C2H5Cd2N5O8S2 (P-1): theory against experiment

Volume
- calculated, r2SCAN+rVV10: 10.35 Å³/atom
- measured: 10.57 Å³/atom (293 K, diffraction)